crystal; space group; case; experiment; method; remark; result
Nb2CuAl; Pmmm; (001)-plane biaxial strain: -0.5%; -; PBEsol; doubtful; mean Fermi speed 3.586 10⁵ m/s
TaVO5; P21/m; -3% uniaxial strain along [100]; unstrained TaVO5 (Pnma): volume = 16.19 Å³/atom (diffraction); PBEsol; -; V/N 12.5 Å³ per atom
Pb4ICl7; Pm; -; -; HSE06@PBE; -; theoretical band gap 3.89 eV
PdNi3GeSi3; Pm; (100)-plane biaxial strain: -1.5%; -; PBEsol; -; "DOS within ~0.2 eV of EF 0.269 states/eV per atom; average in-plane normal stress (+ tensile, − compressive) -3.824 GPa"
Na4PtPdC4; P-3m1; -; -; WC; doubtful; reciprocal of the direction-averaged inverse hole effective mass 0.638 m₀
Mg2Hg2S3Se; P3m1; -; -; HSE06@PBE; -; theoretical lowest direct bandgap 0.979 eV
LiAgTaNbO6; R3; -; -; PBE; -; V/N 12.0 Å³ per atom
CrGeSeTe; R3m; -; -; MACE-MPA-0 (machine-learned potential); -; enthalpy of formation -0.11 eV per atom
TiHf2CN2; P-3m1; -; -; PBEsol; -; product of resistivity and electron mean free path along the c direction 11.61 10⁻¹⁶ Ω m²
BiAsO4; Cmmm; -; -; MACE-MPA-0 (machine-learned potential); -; "G_VRH 62.73 GPa; E_VRH 166.4 GPa; Poisson's ratio (Hill) 0.326; longitudinal acoustic velocity (polycrystalline average) 5.793 km s⁻¹; shear sound speed (polycrystalline) 2.942 km s⁻¹; Debye temperature derived from elastic moduli 414.5 K"
spinel Y2CdS4; -; +3% biaxial strain in (001), no Poisson relaxation; -; PET-OMat-S (machine-learned potential); -; "strain-induced change in total energy 18.29 meV per atom; average in-plane normal stress (+ tensile, − compressive) 3.564 GPa"
orthorhombic tridymite (silicon(IV) oxide); C2221; -; SiO2 (P42/mnm): optical gap = 8.75 eV (single crystal, 290 K, optical absorption threshold); PBEsol; -; theoretical lowest direct bandgap 5.616 eV